Simulation summary

Within DFT-PBE, Mo6TaTi [P4/mmm] (+2% uniaxial strain parallel to [100]) is found to have a lattice parameter c of 6.336 Å, a density ρ of 10.34 g/cm^3, a nearest-neighbor distance averaged over all atoms of 2.728 Å, a shortest bond length from Ti to its first coordination sphere of 2.724 Å, a distance from titanium to the furthest atom in its first coordination sphere of 2.781 Å and a strain averaged over the two transverse directions of -0.646 %.
NaCuO [P4/mmm] was studied in DFT-PBEsol (remark: doubtful), where its lattice parameter c equals 3.589 Å.
Within DFT-r2SCAN, Ge2SiN4 [I-42d] ((100) in-plane biaxial strain of -0.75%) is found to have a lattice parameter c of 6.565 Å, a density ρ of 5.126 g/cm^3, a nearest-neighbor distance averaged over all atoms of 1.766 Å, a shortest bond length from Si to its first coordination sphere of 1.734 Å, a distance from silicon to the furthest atom in its first coordination sphere of 1.737 Å and a perpendicular strain ε_⊥ along the (100) normal of 0.790 %.
TaScBa2O6 [P4/mmm] was studied in DFT (LDA) (remark: doubtful), where its lattice parameter c equals 8.197 Å.
BiHg2Br [R-3m] (under 2 GPa) was studied in DFT-PBE (remark: doubtful), where its lattice parameter c equals 21.98 Å.
Within DFT-PBEsol, ZnPb2N2 [I4/mmm] (under 5 GPa) (remark: doubtful) is found to have a lattice parameter c of 11.79 Å, a shortest bond length from Pb to its first coordination sphere of 2.296 Å and a distance from lead to the furthest atom in its first coordination sphere of 2.296 Å.
NiAs-type SnPt [P6_3/mmc] (-1% uniaxial strain parallel to [11-20]) was studied in DFT-PBE, where its lattice parameter c equals 5.513 Å, its density ρ equals 12.49 g/cm^3, its nearest-neighbor distance averaged over all atoms equals 2.768 Å, its shortest bond length from Sn to its first coordination sphere equals 2.779 Å, its distance from tin to the furthest atom in its first coordination sphere equals 2.781 Å and its strain averaged over the two transverse directions equals 0.445 %. Experiment gives unstrained SnPt (niggliite, P63/mmc) a = 4.111, c = 5.446 Å. Experiment gives unstrained SnPt (niggliite, nickeline group, P63/mmc) a density of 13.18 g/cm³.
Within DFT-PBE, PbZnSeTe [R3m] (remark: doubtful) is found to have a lattice parameter c of 22.31 Å.
Within DFT-PBEsol, NbHfN2 [P4/mmm] (+2% uniaxial strain parallel to [100]) is found to have a lattice parameter c of 4.433 Å, a density ρ of 11.32 g/cm^3, a nearest-neighbor distance averaged over all atoms of 2.217 Å, a shortest bond length from Hf to its first coordination sphere of 2.217 Å, a distance from hafnium to the furthest atom in its first coordination sphere of 2.226 Å and a strain averaged over the two transverse directions of -0.672 %.
39R-silicon carbide ((11-20) in-plane biaxial strain of +3%) was studied in DFT-PBEsol, where its lattice parameter c equals 101.1 Å, its density ρ equals 3.064 g/cm^3, its nearest-neighbor distance averaged over all atoms equals 1.904 Å, its shortest bond length from C to its first coordination sphere equals 1.903 Å, its distance from carbon to the furthest atom in its first coordination sphere equals 1.943 Å and its perpendicular strain ε_⊥ along the (11-20) normal equals -0.848 %. As measured, unstrained SiC (33R, R3m) has a = 3.073, c = 82.94 Å (hexagonal axes). As measured, unstrained SiC (phase not stated) has a density of 3.21 g/cm³ (pore-free).
Within DFT-r2SCAN, PbCsBr2Cl [P4/mmm] ((100) in-plane biaxial strain of -1.6%) is found to have a lattice parameter c of 5.568 Å, a density ρ of 4.554 g/cm^3, a nearest-neighbor distance averaged over all atoms of 3.106 Å, a shortest bond length from Cl to its first coordination sphere of 2.784 Å, a distance from chlorine to the furthest atom in its first coordination sphere of 2.784 Å and a perpendicular strain ε_⊥ along the (100) normal of 0.459 %.
Within PBE+D3(BJ), Mo2PSe2 [R-3m] (remark: doubtful) is found to have a lattice parameter c of 23.90 Å.
Within DFT-PBEsol, Co2FeMn [P4mm] (-0.5% uniaxial strain parallel to [100]) (remark: doubtful) is found to have a lattice parameter c of 6.975 Å, a density ρ of 9.298 g/cm^3, a nearest-neighbor distance averaged over all atoms of 2.415 Å, a shortest bond length from Co to its first coordination sphere of 2.415 Å, a distance from cobalt to the furthest atom in its first coordination sphere of 2.458 Å and a strain averaged over the two transverse directions of 0.072 %.
Within DFT-PBEsol, Au3CsSe2 [P-3m1] ((10-10) in-plane biaxial strain of -1.5%) is found to have a lattice parameter c of 5.336 Å, a density ρ of 8.353 g/cm^3, a nearest-neighbor distance averaged over all atoms of 2.650 Å, a shortest bond length from Au to its first coordination sphere of 2.444 Å, a distance from gold to the furthest atom in its first coordination sphere of 2.447 Å and a perpendicular strain ε_⊥ along the (10-10) normal of 1.714 %. In experiments on unstrained Au3CsSe2 (P-3m1), c = 5.205 Å (single crystal, single-crystal diffraction).
CuCoTi2 [P4/mmm] ((100) in-plane biaxial strain of -0.5%) was studied in DFT-PBEsol, where its lattice parameter c equals 6.193 Å, its density ρ equals 6.826 g/cm^3, its nearest-neighbor distance averaged over all atoms equals 2.564 Å, its shortest bond length from Cu to its first coordination sphere equals 2.630 Å, its distance from copper to the furthest atom in its first coordination sphere equals 3.097 Å and its perpendicular strain ε_⊥ along the (100) normal equals 0.859 %.
Within DFT-r2SCAN, Zr3Ge3N8 [R-3m] (remark: doubtful) is found to have a lattice parameter c of 15.00 Å.